DFT results

ZrSrSb₂ in #166 | PET-OMAD-S (machine-learned potential) | Voigt–Reuss–Hill shear modulus: 28.91 GPa | Young's modulus (Voigt–Reuss–Hill average): 74.02 GPa | elastic constant C11: 91.03 GPa | elastic constant C12: 28.75 GPa | elastic constant C13: 46.12 GPa | elastic constant C33: 82.25 GPa
Ga₄Ta₂Sc in #139, under biaxial strain of -0.75% in the (001) plane | DFT-HSE06 | D(E) averaged from about 0.2 eV below to about 0.2 eV above E_F: 0.281 states/eV per atom | strain energy E_s: 1.931 meV atom⁻¹ | mean in-plane normal stress in the tension-positive convention: -2.357 GPa
Fe₂SrO₄ in #74 | rigid-ion Morse (force field) (remark: doubtful: it relaxed to a cell whose proportions differ from the given one's by over 8%) | lowest Γ-point phonon frequency excluding acoustic modes (imaginary reported as negative): 100.5 1/cm
NiRhMo₂ in #59 | MACE-MPA-0 (machine-learned potential) (remark: without LO-TO splitting) | ω_max(Γ): 210 1/cm
CAsF₅N₂OS₂ in #14 | r2SCAN+rVV10 | formation energy from the elements: -1.23 eV atom⁻¹
PtB₂SiO₆ in #148 | CHGNet 0.3.0 (machine-learned potential) (remark: without LO-TO splitting) | ω_max(Γ): 1048 1/cm
Li₄HfSc₅ in #123 | PET-OMat-S (machine-learned potential) | K_0: 37 GPa
BZO (BaZrO₃) in #140, applied [100]–[001] shear of +6.75% | AM05 | theoretical lowest direct bandgap: 3.011 eV; vs measured: unstrained BaZrO3 (cubic perovskite, Pm-3m): smallest direct gap = 4.89 eV (UV-visible transmittance)
Sr2WAgO6 in C2/m | PET-MAD-S 1.6 (machine-learned potential) | K_0: 108 GPa
hcp Cu in P63/mmc | GFN1-xTB (tight binding) | atomic volume: 14.0 Å3/atom; vs measured: Cu (Fm-3m): volume = 11.81 Å³/atom (diffraction)
Ca2ZnGe in Fm-3m | PET-OMat-S (machine-learned potential) | formation energy from the elements: -0.47 eV atom⁻¹
Hf2CrNi in P4/mmm | DFT-PBEsol | longitudinal sound velocity v_l (polycrystalline): 4.285 km/s | v_t (polycrystal): 2.115 km/s | Debye temperature from elastic constants: 282.7 K